Calculated properties

crystal; space group; case; theory; remark; result; measured
Ni3B; Pnma; (120) surface, no spin; r2SCAN; -; γ_surf 2.73 J/m2; -
BiCo₂O₆; P3̄1m; -; r2SCAN; the magnetic order is undecided; "largest atom-resolved magnetic moment 0.43 μ_B; magnetic polarization J 0.17 T; unsigned degree of spin polarisation at EF 72 %; energy by which FM order is favored over the best competing order 4 meV per magnetic atom"; -
Na2PtH6; Fm-3m; -; AFQMC on the volume (with the RPA's size correction and r²SCAN's curve); -; "bulk modulus K calculated with AFQMC 37 GPa; AFQMC equilibrium volume 10.57 Å³/atom"; -
Ca₂InN₄Sb; Pmn2₁; -; derived from r²SCAN and from the RPA on the volume (on r²SCAN's orbitals); -; RPA-induced shrinkage 0.0 %; -
Mg₂N₃P; Cmc2₁; -; r2SCAN; -; "shear elastic modulus 94 GPa; Young's modulus 237 GPa"; -
Ca2VO3; P-3m1; gap: HSE06, wavelength: 589, thickness: 500; r²SCAN+U with independent particles and HSE06's gap, at 589 nm; -; "n at 589 nm (for ħω < direct Eg) 2.09; birefringence at 589 nm (if below the direct band gap) 0.081"; -
alpha-Ga2O3; R-3c; -; r2SCAN; -; ΔEf -2.07 eV per atom; Ga2O3 (C2/m): formation enthalpy -1083.5 kJ/mol (298 K)
Hf₃Ni₂Si₃; Cmcm; -; r2SCAN; -; computed E_gap 0.00 eV; -
K2Sr3I8; C2/m; -; HSE06; -; computed smallest direct gap 5.10 eV; -
LiCu4Se4; R-3m; no spin; r2SCAN; -; ΔEf -0.33 eV per atom; -
As₂Ca₂Cd; Cm; -; r²SCAN+rVV10; -; bulk modulus K 52 GPa; -
O₄PtV; I4₁md; -; r2SCAN; -; "largest atom-resolved magnetic moment 0.84 μ_B; magnetic polarization J 0.00 T; energy by which FM order is favored over the best competing order -6 meV per magnetic atom"; -
CaGeLi₂Se₄; I4̄2m; -; r2SCAN; -; "ρ 3.98 g/cc; decomposition energy ΔEd (compound minus competing phases) 19 meV per atom; cohesive energy Ec 3.64 eV per atom"; -
BaFe₂H₆; P6/mmm; -; r2SCAN; -; ΔEf -0.26 eV per atom; -
B₆Cr₂Y; Immm; non-spin-polarized; r2SCAN; -; cell volume per atom 9.1 Å³/atom; -
MgNi₂Si₂; Cmcm; (001) face, non-spin-polarized; r2SCAN; -; electron work function 3.08 eV; -
YbAs (ytterbium arsenide); Fm3̄m; -; r2SCAN; -; cell volume per atom 24.1 Å³/atom; volume 23.12 Å³/atom (diffraction)
I₂PdSe; P1̄; (11̄2) face; r²SCAN+rVV10; -; γ_surf 0.22 J/m2; -
eta-Mn3N2; I4/mmm; -; PBEsol+DMFT at 600 K with a fixed double counting, paramagnetic; -; "paramagnetic DMFT band gap 0.0 eV; max. local √⟨m_z²⟩ (DMFT) 3.82 μ_B; maximum single-axis long-lived local moment of the paramagnetic phase from DMFT 3.62 μ_B"; -
BiNi₂Y₅; I4/mcm; -; r2SCAN; -; "shear elastic modulus 22 GPa; Young's modulus 60 GPa"; -
Al₃As₄Ga; P4̄3m; -; r2SCAN; -; "ρ 4.09 g/cc; decomposition energy ΔEd (compound minus competing phases) 3 meV per atom; cohesive energy Ec 3.72 eV per atom"; -
Li₆Si₂O₇ (lithium pyrosilicate); P4̄2₁m; -; G0W0 with the Bethe-Salpeter equation (from r²SCAN); -; "lowest zero-momentum exciton energy EX (G0W0/BSE) 7.31 eV; computed binding energy of the exciton associated with the optical gap 1.28 eV"; -
GeS₅Sc₇; Cmcm; -; r2SCAN; -; cell volume per atom 18.6 Å³/atom; -
Co₅GaMn₄; P4/mmm; -; r2SCAN; -; computed E_gap 0.00 eV; -